Calculated properties

Formula, Symmetry, System, Functional, Remark, Result, lab value
TiW5, Cmmm, -, PBE+rVV10L, -, density of states within about 0.2 eV of the Fermi level 0.489 states/eV per atom, -
CoPtAl2, P4/mmm, -, BLYP, -, magnetic moment 0.18 μB/atom, -
WO3, Pm-3m, -, PBE, without LO-TO splitting, highest zone-center phonon 566 cm-1, -
fcc iron, -, -, PBE, not the ground state, elastic constant C12 147.5 GPa; elastic constant C44 192.4 GPa; largest spin moment on one atom 1.003 μB, "C12 = 122 GPa (fcc, 1428 K), C44 = 77 GPa (γ (fcc), single crystal, 1428 K, adiabatic, approximate), ordered moment = 0.7 μB (γ (fcc), for Fe, approximate, metastable γ-Fe at low temperature)"
SrSnHfTiO6, F-43m, -, PBEsol, -, lattice constant a 7.989 Å; density 6.887 g/cm³; mean distance to the nearest neighbour 2.132 Å, -
2H-tin(IV) sulfide, P-3m1, +4.5% shear strain between [11-20] and [1-100], PBE+D3(BJ), without LO-TO splitting, highest zone-center phonon 336 cm-1, "unstrained SnS2 (P-3m1): highest zone-centre phonon = 339 cm⁻¹ (single crystal, room-temperature far-infrared reflectivity)"
lanthanum lutetium oxide, P63/mmc, -, PBEsol, without LO-TO splitting, highest zone-center phonon 585 cm-1, -
AgCuPdSn, F-43m, -, LDA, -, volume 15.6 Å³/atom, -
hafnium titanate, Pmmm, -2.4% uniaxial strain along [100], PBEsol, doubtful, electron effective mass 0.94 m_e, -
La2LuAlO6, C2/m, +0.8% uniaxial strain along [001], MACE-MPA-0+D3(BJ) (machine-learned potential), -, "energy relative to the unstrained cell 0.666 meV/atom; uniaxial stress, positive in tension 2.124 GPa", -
SmO, Fm-3m, at 3 GPa, PBE, -, magnetic moment 2.93 μB/atom, -
ScGaAl2N4, Cm, +2.4% biaxial strain in the (010) plane, PBE, -, static dielectric constant 11.3, -
NbMoPt6, P-6m2, +1% uniaxial strain along [0001], rev-vdW-DF2, -, calculated band gap 0.00 eV, -
Sb2Se, P4/nmm, -, PBE+D3(BJ), -, lowest optical phonon at the zone centre (negative if imaginary) 11.79 cm⁻¹, -
AgGaSSe, I212121, -, SevenNet-0 (machine-learned potential), -, formation energy -0.48 eV/atom, -
MgZr2TiBi2, Immm, +1% biaxial strain in the (001) plane, PBE, -, longest distance from Ti to its first shell of neighbours 3.121 Å; strain normal to the (001) plane -0.666 %, -